Au9Li2Cu (space group Cmmm); DFT (r2SCAN); formation enthalpy -0.20 eV atom⁻¹
Li3NpS4 (space group Fmmm); DFT (PBEsol); cell volume per atom 17.8 Å3/atom
GaAlB2As4 (space group Imm2); hybrid DFT (HSE06); ρ_calc 4.767 g cm⁻³; average nearest-neighbor distance ⟨dNN⟩ 2.199 angstrom; cell parameter a 7.429 angstrom; b-axis lattice constant 7.454 angstrom; c-axis lattice parameter 10.52 angstrom
Ca2Ni6Cu3Ag (space group Imm2), -1.5% uniaxial strain along [001]; DFT (r2SCAN); density of states within about 0.4 eV of the Fermi energy 0.924 states/eV per atom; energy relative to the unstrained structure 1.522 meV/atom; σ (uniaxial, tension positive) -2.222 GPa
intermetallic LaAu₂CdGa₂ (space group P3̄m1); PET-OMat-S (machine-learned potential) (remark: without LO-TO splitting); highest Γ-point phonon frequency 171 cm⁻¹
ZnS (zinc sulfide) (space group Cmcm); hybrid DFT (HSE06); conduction-band effective mass 0.49 m0 [observed: ZnS (hexagonal (C6v)): electron mass 0.28 m_e (single crystal)]
Pb₂HfZrO₆ (lead hafnium zirconium oxide) (space group P4/mmm), keeping the Pb₂HfTiO₆ lattice; rSCAN; theoretical energy band gap 2.84 eV
intermetallic Ru₂NiAl₂ (space group I4mm), under uniaxial strain of +2.4% in the [001] direction, other dimensions fixed; DFT (PBEsol); density of states within about 0.2 eV of the Fermi energy 1.160 states/eV per atom; energy relative to the unstrained structure 6.317 meV/atom; σ (uniaxial, tension positive) 6.463 GPa
intermetallic Cu₃IrIn₈ (space group Pm3̄m); hybrid DFT (HSE06); formation enthalpy -0.11 eV atom⁻¹
CsInBiH (cesium indium bismuth hydride) (space group P3m1), ε_biax = +1% in the (0001) plane; hybrid DFT (HSE06); cell parameter a 4.834 angstrom; c-axis lattice parameter 6.762 angstrom; ρ_calc 5.555 g cm⁻³; average nearest-neighbor distance ⟨dNN⟩ 2.399 angstrom; distance from hydrogen to the closest atom in its first coordination shell 1.829 angstrom; longest H bond length in the first coordination shell 1.829 angstrom
CsSrCO₃F (space group P6̄m2), ε_biax = -2% in the (112̄0) plane; DD-PBE0; theoretical smallest valence-to-conduction band gap at the same k-point 8.194 eV
Cr₃Ge (chromium germanide) (space group Fm3̄m), ε_biax = -0.5% in the (111) plane; PET-OMat-S (machine-learned potential); energy relative to the unstrained structure 0.539 meV/atom; avg. in-plane stress (+ = tension) -1.323 GPa
MgLu3Rh3Zn2 (space group Amm2); PET-MAD-S 1.6 (machine-learned potential); bulk modulus B 104 GPa
B₅N₃As₂ (space group Cm), biaxially strained by +2% in the (001) plane, cell otherwise fixed; DFT (r2SCAN); average nearest-neighbor distance ⟨dNN⟩ 1.686 angstrom; distance from arsenic to the closest atom in its first coordination shell 1.981 angstrom; longest As bond length in the first coordination shell 2.068 angstrom
MgK₂SnS₄ (magnesium potassium tin sulfide) (space group P4̄2m); SevenNet-l3i5 (machine-learned potential); frequency of the lowest Γ-point optical mode (negative values denote imaginary frequencies) 63.64 cm⁻¹
PtTaNbTe₆ (platinum tantalum niobium telluride) (space group Cm), ε_biax = -1.5% in the (001) plane; r2SCAN+rVV10; density of states within about 0.2 eV of the Fermi energy 0.224 states/eV per atom; energy relative to the unstrained structure 3.004 meV/atom; avg. in-plane stress (+ = tension) -1.197 GPa
intermetallic Zr₂Co₃Ni (space group R3̄m); DFT (r2SCAN); formation enthalpy -0.21 eV atom⁻¹
B2 TiRu (space group Pm-3m), -1.5% uniaxial strain along [111]; TPSS; cell volume per atom 14.3 Å3/atom [observed: unstrained TiRu (Pm-3m): volume 14.42 Å³/atom (diffraction)]
In₅GaAl₂N₂P₆ (space group Cm), uniaxial strain ε = +1% along [001]; DFT (r2SCAN); cell volume per atom 21.1 Å3/atom
C₆F₈O₄ (space group P1̄); TPSSh; theoretical smallest valence-to-conduction band gap at the same k-point 4.085 eV
HfTi₃O₈ (hafnium titanium oxide) (space group Cm), ε_biax = -2% in the (001) plane; DFT (r2SCAN); energy relative to the unstrained structure 9.050 meV/atom; avg. in-plane stress (+ = tension) -5.746 GPa
HgMgSe₂ (mercury magnesium selenide) (space group Cmc2₁); DFT (PBEsol); ρ_calc 5.947 g cm⁻³; average nearest-neighbor distance ⟨dNN⟩ 2.570 angstrom; cell parameter a 4.160 angstrom; b-axis lattice constant 16.24 angstrom; c-axis lattice parameter 6.330 angstrom; mean distance between the mercury site and the 5 closest atoms 2.998 angstrom
intermetallic CaYZn₂Ga₂ (space group P3̄m1), ε_biax = -1% in the (0001) plane; DFT (PBEsol); cell volume per atom 20.0 Å3/atom
CoCuO₄ (cobalt copper oxide) (space group I4₁md); rev-vdW-DF2 (remark: doubtful: it includes the strain energy of another functional's geometry); formation enthalpy -0.70 eV atom⁻¹